Benchmark for InAlCl4 (Pnma)

Volume
- calculated, HSEsol: 29.18 Å³/atom
- calculated, r2SCAN+rVV10: 28.18 Å³/atom
- calculated, r2SCAN: 29.77 Å³/atom
- experiment: 29.78 Å³/atom (298 K, diffraction)